hcp Nb (P63/mmc) by PET-OMat-S (machine-learned potential) -> lowest optical phonon frequency at Γ (imaginary shown as negative) -75.05 cm⁻¹
orthorhombic HfMoSi<sub>2</sub> (Pmm2) by GGA-PBEsol -> lowest optical phonon frequency at Γ (imaginary shown as negative) 145.5 cm⁻¹
hcp Pd, sheared by +6.75% between the [1-100] and [0001] axes by r²SCAN -> lowest optical phonon frequency at Γ (imaginary shown as negative) 50.53 cm⁻¹
α-Ti, uniaxial [0001] strain of +1.5% by DFT-LDA -> lowest optical phonon frequency at Γ (imaginary shown as negative) 98.90 cm⁻¹
monoclinic Zn<sub>6</sub>S<sub>2</sub>Se<sub>3</sub>Te (Cm) by Stillinger-Weber (force field) -> lowest optical phonon frequency at Γ (imaginary shown as negative) 71.86 cm⁻¹
monoclinic TiTaVSi<sub>6</sub> (P2) by PET-MAD-S 1.6 (machine-learned potential) -> lowest optical phonon frequency at Γ (imaginary shown as negative) 145.9 cm⁻¹
tetragonal Li<sub>2</sub>SbNbO<sub>6</sub> (P4/mmm) by MACE-MPA-0 (machine-learned potential) -> lowest optical phonon frequency at Γ (imaginary shown as negative) -220.9 cm⁻¹
monoclinic Ta<sub>3</sub>Ti<sub>2</sub>C<sub>5</sub> (C2/m) by PET-OMat-S (machine-learned potential) -> lowest optical phonon frequency at Γ (imaginary shown as negative) 136.5 cm⁻¹
CuAu-ordered AlGaN<sub>2</sub> by GGA-PBE -> lowest optical phonon frequency at Γ (imaginary shown as negative) 249.9 cm⁻¹, ⟨ε<sub>∞</sub>⟩ 5.227, orientationally averaged refractive index in the long-wavelength limit 2.286, birefringence (n<sub>e</sub> − n<sub>o</sub>) -0.007; vs experiment: Al0.5Ga0.5N (alloy, P63mc): electronic permittivity 4.4 (film, in the basal plane, infrared ellipsometry)
orthorhombic SnSiO<sub>4</sub> (Cmmm), uniaxial [100] strain of +0.8% by GGA-PBEsol -> lowest optical phonon frequency at Γ (imaginary shown as negative) 139.7 cm⁻¹, ⟨ε<sub>∞</sub>⟩ 4.094
wurtzite AlSb (P63mc), -2.25% biaxial strain in the (10-10) plane by r²SCAN -> lowest optical phonon frequency at Γ (imaginary shown as negative) 44.46 cm⁻¹
tetragonal Li<sub>2</sub>SrTa<sub>2</sub>O<sub>7</sub> (I4/mmm) by SevenNet-l3i5 (machine-learned potential) -> lowest optical phonon frequency at Γ (imaginary shown as negative) 68.10 cm⁻¹
LiAc4HgGe2 (R-3m) by PET-MAD-S 1.6 (machine-learned potential) -> lowest optical phonon frequency at Γ (imaginary shown as negative) 45.99 cm⁻¹
SiO2 (P6422), +1.6% biaxial strain in the (0001) plane by GGA-PBEsol -> lowest optical phonon frequency at Γ (imaginary shown as negative) -28.19 cm⁻¹
trigonal CuSbPCl (P3m1) by PBE+D3(BJ) -> lowest optical phonon frequency at Γ (imaginary shown as negative) 40.26 cm⁻¹
willemite-II Si<sub>3</sub>N<sub>4</sub> (I-43d), uniaxial [111] strain of +2% by PET-OMAD-S (machine-learned potential) -> lowest optical phonon frequency at Γ (imaginary shown as negative) 261.6 cm⁻¹
monoclinic Al<sub>8</sub>As<sub>7</sub>Sb (Pm) by GGA-PBEsol -> lowest optical phonon frequency at Γ (imaginary shown as negative) 52.32 cm⁻¹
InGa3AlSb5 (R3m) by GGA-PBE -> lowest optical phonon frequency at Γ (imaginary shown as negative) 29.53 cm⁻¹
monoclinic Sn<sub>4</sub>GeSi<sub>7</sub> (Cm) by PET-OMat-S (machine-learned potential) -> lowest optical phonon frequency at Γ (imaginary shown as negative) 34.86 cm⁻¹
orthorhombic MgPbZr<sub>2</sub>O<sub>6</sub> (Pmm2) by SevenNet-0 (machine-learned potential) -> lowest optical phonon frequency at Γ (imaginary shown as negative) -163.5 cm⁻¹
tetragonal TaHfC<sub>2</sub> (P4/mmm) by GGA-PBE -> lowest optical phonon frequency at Γ (imaginary shown as negative) 157.7 cm⁻¹
RuIrCuNi (P4mm) by GGA-PBEsol -> lowest optical phonon frequency at Γ (imaginary shown as negative) 135.5 cm⁻¹
Sc3InN4 (Pm-3m), at 5 GPa by r²SCAN -> lowest optical phonon frequency at Γ (imaginary shown as negative) 169.1 cm⁻¹
trigonal Hf<sub>4</sub>VTa<sub>5</sub>Si<sub>6</sub> (P3) by PET-OMAD-S (machine-learned potential) -> lowest optical phonon frequency at Γ (imaginary shown as negative) 61.44 cm⁻¹